{"formula": "CaLaH₄F", "sg": "R3m", "xc": "r2SCAN meta-GGA", "highest vibration at Γ, without the longitudinal shift [cm⁻¹]": 1150, "share of the strongest infrared line in the strength of all [%]": 33, "strength of the strongest infrared line [km/mol per formula unit]": 4746, "strength per volume of all the infrared lines [km/mol per Å³]": 168.48}
{"formula": "Si₂S₃", "sg": "P3̄1m", "xc": "r2SCAN meta-GGA", "highest vibration at Γ, without the longitudinal shift [cm⁻¹]": 589, "strongest Raman line between 120 and 400 cm⁻¹ [cm⁻¹]": 259, "scattering efficiency of the strongest Raman line between 120 and 400 cm⁻¹ [10⁻⁹ per cm and steradian]": 657.2, "scattering efficiency of all the Raman lines between 120 and 400 cm⁻¹, longitudinal ones aside [10⁻⁹ per cm and steradian]": 1363.4, "share of the strongest Raman line between 120 and 400 cm⁻¹ in the spectrum's area [%]": 40}
{"formula": "perovskite CsCaF₃", "xc": "r2SCAN+rVV10", "highest vibration at Γ, without the longitudinal shift [cm⁻¹]": 388, "frequency of the strongest infrared line [cm⁻¹]": 388, "share of the strongest infrared line in the strength of all [%]": 56, "strength of the strongest infrared line [km/mol per formula unit]": 668, "strength per volume of all the infrared lines [km/mol per Å³]": 13.28}
{"formula": "Ba₄Bi₂O", "sg": "I4/mmm", "xc": "r2SCAN+rVV10", "highest vibration at Γ, without the longitudinal shift [cm⁻¹]": 202}
{"formula": "RbSnCl₂F", "sg": "Cmcm", "xc": "r2SCAN+rVV10", "highest vibration at Γ, without the longitudinal shift [cm⁻¹]": 265}
{"formula": "RbCaAs", "sg": "P4/nmm", "xc": "r2SCAN+rVV10", "highest vibration at Γ, without the longitudinal shift [cm⁻¹]": 229}
{"formula": "GaPH₂Br₂", "sg": "Imm2", "xc": "r2SCAN meta-GGA", "highest vibration at Γ, without the longitudinal shift [cm⁻¹]": 2461, "strongest Raman line between 120 and 400 cm⁻¹ [cm⁻¹]": 231, "scattering efficiency of the strongest Raman line between 120 and 400 cm⁻¹ [10⁻⁹ per cm and steradian]": 437.5, "scattering efficiency of all the Raman lines between 120 and 400 cm⁻¹, longitudinal ones aside [10⁻⁹ per cm and steradian]": 630.3, "share of the strongest Raman line between 120 and 400 cm⁻¹ in the spectrum's area [%]": 27}
{"formula": "Cs₂ZrF₆", "sg": "Fm3̄m", "xc": "r2SCAN meta-GGA", "highest vibration at Γ, without the longitudinal shift [cm⁻¹]": 574, "frequency of the strongest infrared line [cm⁻¹]": 508, "share of the strongest infrared line in the strength of all [%]": 68, "strength of the strongest infrared line [km/mol per formula unit]": 1272, "strength per volume of all the infrared lines [km/mol per Å³]": 9.48}
{"formula": "MgInGaS4", "sg": "R3m", "xc": "r2SCAN+rVV10", "highest vibration at Γ, without the longitudinal shift [cm⁻¹]": 448, "frequency of the strongest Raman line [cm⁻¹]": 108, "scattering efficiency of the strongest Raman line above 50 cm⁻¹ [10⁻⁹ per cm and steradian]": 1168.2, "scattering efficiency of all the Raman lines above 50 cm⁻¹, longitudinal ones aside [10⁻⁹ per cm and steradian]": 3343.1, "share of the strongest Raman line in the area of all above 50 cm⁻¹, longitudinal ones aside [%]": 35}
{"formula": "Rb₃As₂Cl₉", "sg": "P3̄m1", "xc": "r2SCAN+rVV10", "highest vibration at Γ, without the longitudinal shift [cm⁻¹]": 328, "strongest Raman line between 120 and 400 cm⁻¹ [cm⁻¹]": 265, "scattering efficiency of the strongest Raman line between 120 and 400 cm⁻¹ [10⁻⁹ per cm and steradian]": 1419.3, "scattering efficiency of all the Raman lines between 120 and 400 cm⁻¹, longitudinal ones aside [10⁻⁹ per cm and steradian]": 3070.8, "share of the strongest Raman line between 120 and 400 cm⁻¹ in the spectrum's area [%]": 37}
{"formula": "ScCuSi", "sg": "P4/nmm", "xc": "r2SCAN meta-GGA", "highest vibration at Γ, without the longitudinal shift [cm⁻¹]": 350, "lowest optical vibration [cm⁻¹]": 151, "root-mean-square frequency of the vibrations [cm⁻¹]": 230}
{"formula": "YCuSi", "sg": "I4₁md", "xc": "r2SCAN meta-GGA", "highest vibration at Γ, without the longitudinal shift [cm⁻¹]": 358, "lowest optical vibration [cm⁻¹]": 122, "root-mean-square frequency of the vibrations [cm⁻¹]": 206}
{"formula": "LiN3", "sg": "C2/m", "xc": "r2SCAN meta-GGA", "highest vibration at Γ, without the longitudinal shift [cm⁻¹]": 2215, "strongest Raman line between 120 and 400 cm⁻¹ [cm⁻¹]": 181, "scattering efficiency of the strongest Raman line between 120 and 400 cm⁻¹ [10⁻⁹ per cm and steradian]": 278.5, "scattering efficiency of all the Raman lines between 120 and 400 cm⁻¹, longitudinal ones aside [10⁻⁹ per cm and steradian]": 278.5, "share of the strongest Raman line between 120 and 400 cm⁻¹ in the spectrum's area [%]": 30, "experiment": "highest zone-centre phonon = 2092 cm⁻¹ (infrared-active asymmetric azide stretch)"}
{"formula": "TlAg₂Te₂", "sg": "I4/mmm", "xc": "r2SCAN meta-GGA", "highest vibration at Γ, without the longitudinal shift [cm⁻¹]": 130, "lowest optical vibration [cm⁻¹]": 28, "frequency of Tl in step with its own copies [cm⁻¹]": 25}
{"formula": "Na₅Ir₂(HF₂)F₁₀", "sg": "P1̄", "xc": "r2SCAN meta-GGA", "highest vibration at Γ, without the longitudinal shift [cm⁻¹]": 1324, "frequency of the strongest infrared line [cm⁻¹]": 1259, "share of the strongest infrared line in the strength of all [%]": 30, "strength of the strongest infrared line [km/mol per formula unit]": 2825, "strength per volume of all the infrared lines [km/mol per Å³]": 36.05}
{"formula": "Li₆NiSi₂", "sg": "P3m1", "xc": "r2SCAN meta-GGA", "highest vibration at Γ, without the longitudinal shift [cm⁻¹]": 501, "lowest optical vibration [cm⁻¹]": 124, "root-mean-square frequency of the vibrations [cm⁻¹]": 326}
{"formula": "hexagonal La₂O₂S", "xc": "r2SCAN+rVV10", "highest vibration at Γ, without the longitudinal shift [cm⁻¹]": 411, "strongest Raman line between 120 and 400 cm⁻¹ [cm⁻¹]": 350, "scattering efficiency of the strongest Raman line between 120 and 400 cm⁻¹ [10⁻⁹ per cm and steradian]": 274.6, "scattering efficiency of all the Raman lines between 120 and 400 cm⁻¹, longitudinal ones aside [10⁻⁹ per cm and steradian]": 467.5, "share of the strongest Raman line between 120 and 400 cm⁻¹ in the spectrum's area [%]": 51}
{"formula": "Rb3(CN)(N3)Br", "sg": "P1", "xc": "r2SCAN meta-GGA", "highest vibration at Γ, without the longitudinal shift [cm⁻¹]": 2134, "strongest Raman line between 120 and 400 cm⁻¹ [cm⁻¹]": 167, "scattering efficiency of the strongest Raman line between 120 and 400 cm⁻¹ [10⁻⁹ per cm and steradian]": 93.4, "scattering efficiency of all the Raman lines between 120 and 400 cm⁻¹, longitudinal ones aside [10⁻⁹ per cm and steradian]": 203.3, "share of the strongest Raman line between 120 and 400 cm⁻¹ in the spectrum's area [%]": 20}
{"formula": "CsPb₂Cl₄F", "sg": "I4/mcm", "xc": "r2SCAN+rVV10", "highest vibration at Γ, without the longitudinal shift [cm⁻¹]": 245}
{"formula": "elpasolite Cs₂NaYBr₆", "xc": "r2SCAN+rVV10", "highest vibration at Γ, without the longitudinal shift [cm⁻¹]": 207, "strongest Raman line between 120 and 400 cm⁻¹ [cm⁻¹]": 185, "scattering efficiency of the strongest Raman line between 120 and 400 cm⁻¹ [10⁻⁹ per cm and steradian]": 39.5, "scattering efficiency of all the Raman lines between 120 and 400 cm⁻¹, longitudinal ones aside [10⁻⁹ per cm and steradian]": 45.2, "share of the strongest Raman line between 120 and 400 cm⁻¹ in the spectrum's area [%]": 18}
{"formula": "SrIn₄", "sg": "C2/m", "xc": "r2SCAN meta-GGA", "highest vibration at Γ, without the longitudinal shift [cm⁻¹]": 175, "lowest optical vibration [cm⁻¹]": 19, "frequency of Sr in step with its own copies [cm⁻¹]": 64}
{"formula": "HfSe₂", "sg": "R3̄m", "xc": "r2SCAN+D4", "highest vibration at Γ, without the longitudinal shift [cm⁻¹]": 220}
{"formula": "CaMgTi₂O₆", "sg": "R3", "xc": "r2SCAN meta-GGA", "highest vibration at Γ, without the longitudinal shift [cm⁻¹]": 747, "strongest Raman line between 120 and 400 cm⁻¹ [cm⁻¹]": 343, "scattering efficiency of the strongest Raman line between 120 and 400 cm⁻¹ [10⁻⁹ per cm and steradian]": 114.0, "scattering efficiency of all the Raman lines between 120 and 400 cm⁻¹, longitudinal ones aside [10⁻⁹ per cm and steradian]": 472.5, "share of the strongest Raman line between 120 and 400 cm⁻¹ in the spectrum's area [%]": 14}
{"formula": "RaMg(CO₃)₂", "sg": "R3̄m", "xc": "r2SCAN meta-GGA", "highest vibration at Γ, without the longitudinal shift [cm⁻¹]": 1449, "strongest Raman line between 120 and 400 cm⁻¹ [cm⁻¹]": 262, "scattering efficiency of the strongest Raman line between 120 and 400 cm⁻¹ [10⁻⁹ per cm and steradian]": 12.8, "scattering efficiency of all the Raman lines between 120 and 400 cm⁻¹, longitudinal ones aside [10⁻⁹ per cm and steradian]": 16.1, "share of the strongest Raman line between 120 and 400 cm⁻¹ in the spectrum's area [%]": 9}
{"formula": "Ni₃InH", "sg": "Pm3̄m", "xc": "r2SCAN meta-GGA", "highest vibration at Γ, without the longitudinal shift [cm⁻¹]": 589, "lowest optical vibration [cm⁻¹]": 152, "frequency of H in step with its own copies [cm⁻¹]": 587}
{"formula": "TlAlCl₄", "sg": "I4₁/a", "xc": "r2SCAN meta-GGA", "highest vibration at Γ, without the longitudinal shift [cm⁻¹]": 479, "strongest Raman line between 120 and 400 cm⁻¹ [cm⁻¹]": 343, "scattering efficiency of the strongest Raman line between 120 and 400 cm⁻¹ [10⁻⁹ per cm and steradian]": 100.2, "scattering efficiency of all the Raman lines between 120 and 400 cm⁻¹, longitudinal ones aside [10⁻⁹ per cm and steradian]": 210.3, "share of the strongest Raman line between 120 and 400 cm⁻¹ in the spectrum's area [%]": 23}
{"formula": "KTaO₃", "sg": "Fd3̄m", "xc": "r2SCAN meta-GGA", "highest vibration at Γ, without the longitudinal shift [cm⁻¹]": 881, "strongest Raman line between 120 and 400 cm⁻¹ [cm⁻¹]": 348, "scattering efficiency of the strongest Raman line between 120 and 400 cm⁻¹ [10⁻⁹ per cm and steradian]": 50.9, "scattering efficiency of all the Raman lines between 120 and 400 cm⁻¹, longitudinal ones aside [10⁻⁹ per cm and steradian]": 80.9, "share of the strongest Raman line between 120 and 400 cm⁻¹ in the spectrum's area [%]": 30, "experiment": "KTaO3 (cubic perovskite, Pm-3m): highest zone-centre phonon = 838 cm⁻¹ (295 K, infrared reflectance)"}
{"formula": "BaSeO₃", "sg": "P2₁/m", "xc": "r2SCAN+rVV10", "highest vibration at Γ, without the longitudinal shift [cm⁻¹]": 805, "strongest Raman line between 700 and 1400 cm⁻¹ [cm⁻¹]": 805, "scattering efficiency of the strongest Raman line between 700 and 1400 cm⁻¹ [10⁻⁹ per cm and steradian]": 219.7, "scattering efficiency of all the Raman lines between 700 and 1400 cm⁻¹, longitudinal ones aside [10⁻⁹ per cm and steradian]": 367.2, "share of the strongest Raman line between 700 and 1400 cm⁻¹ in the spectrum's area [%]": 39}
{"formula": "LiV₃Au₂H₄", "sg": "P4/mmm", "xc": "r2SCAN meta-GGA", "highest vibration at Γ, without the longitudinal shift [cm⁻¹]": 1368, "lowest optical vibration [cm⁻¹]": 59, "frequency of H in step with its own copies [cm⁻¹]": 1213}
{"formula": "KAlW₂O₈", "sg": "P3̄m1", "xc": "r2SCAN meta-GGA", "highest vibration at Γ, without the longitudinal shift [cm⁻¹]": 1048, "strongest Raman line between 120 and 400 cm⁻¹ [cm⁻¹]": 384, "scattering efficiency of the strongest Raman line between 120 and 400 cm⁻¹ [10⁻⁹ per cm and steradian]": 108.5, "scattering efficiency of all the Raman lines between 120 and 400 cm⁻¹, longitudinal ones aside [10⁻⁹ per cm and steradian]": 170.6, "share of the strongest Raman line between 120 and 400 cm⁻¹ in the spectrum's area [%]": 30}
{"formula": "Pb₂OF₂", "sg": "P4₂/mcm", "xc": "r2SCAN+rVV10", "highest vibration at Γ, without the longitudinal shift [cm⁻¹]": 450, "strongest Raman line between 120 and 400 cm⁻¹ [cm⁻¹]": 139, "scattering efficiency of the strongest Raman line between 120 and 400 cm⁻¹ [10⁻⁹ per cm and steradian]": 503.7, "scattering efficiency of all the Raman lines between 120 and 400 cm⁻¹, longitudinal ones aside [10⁻⁹ per cm and steradian]": 716.1, "share of the strongest Raman line between 120 and 400 cm⁻¹ in the spectrum's area [%]": 69}
{"formula": "PbF3", "sg": "R-3", "xc": "r2SCAN meta-GGA", "highest vibration at Γ, without the longitudinal shift [cm⁻¹]": 504, "frequency of the strongest Raman line [cm⁻¹]": 504, "scattering efficiency of the strongest Raman line above 50 cm⁻¹ [10⁻⁹ per cm and steradian]": 1913.6, "scattering efficiency of all the Raman lines above 50 cm⁻¹, longitudinal ones aside [10⁻⁹ per cm and steradian]": 2522.7, "share of the strongest Raman line in the area of all above 50 cm⁻¹, longitudinal ones aside [%]": 76}